periclase (MgO)
functional: PET-OMat-S (machine-learned potential)
volume: 9.6 Å³/atom
experimental value: volume = 9.34 Å³/atom (diffraction)

CaAg₃Ga (space group I4mm)
functional: r2SCAN
bulk modulus: 66 GPa